Compound; Symmetry; System; Method; Result; observed
In5Ga3Se7S; P3m1; external pressure of 0.5 GPa; rev-vdW-DF2; calculated E_g 0.31 eV; -
sanmartinite (zinc tungstate); -; +2% [001] uniaxial strain; HSE; "a 4.675 Å; length of lattice vector b 5.700 Å; lattice parameter c 5.029 Å; theoretical density 7.764 g/cm3; mean NN distance 1.874 Å; minimum distance from O to its nearest neighbors 1.786 Å"; "ZnWO4 (wolframite, P2/c): a = 4.68, b = 5.712, c = 4.933 Å (powder x-ray diffraction, on the paper's own axes); unstrained ZnWO4 (wolframite, P2/c): density = 7.872 g/cm³ (298 K, X-ray diffraction)"
C20H24N4O10; P-1; external pressure of 1.5 GPa; HSE06+D3; electron effective mass m* 4.61 m_0; -
BiNbSe4; Pnna; -; SevenNet-l3i5 (machine-learned potential); atomic volume 28.2 Å3/atom; -
FePt3B4; Pmm2; -; MACE-MPA-0 (machine-learned potential); atomic volume 10.4 Å3/atom; -
La2Cu2Au3; C2/m; -; LDA; density of states within about 0.2 eV of the Fermi energy 0.609 states/eV per atom; -
Sc3Ag2Cu; P-3m1; -; r²SCAN+rVV10; formation enthalpy -0.26 eV atom⁻¹; -
SnGeSTe; Pm; -; r²SCAN0; calculated minimum direct band gap 1.733 eV; -
Pb6S2SeTe3; Pmmm; (001)-plane biaxial strain: +0.75%; PET-OMat-S (machine-learned potential); atomic volume 32.3 Å3/atom; -
Lu5Se4S; I4/mmm; -; r²SCAN; "theoretical density 9.368 g/cm3; mean NN distance 2.720 Å; a 3.885 Å; lattice parameter c 28.72 Å; average Lu-site bond length (6 nearest neighbors) 2.810 Å"; -
Sn3GeTe4; Pmmm; -; GAM; atomic volume 34.8 Å3/atom; -
HfZrCu2Ga2; P-3m1; -; PET-OMAD-S (machine-learned potential); atomic volume 15.9 Å3/atom; -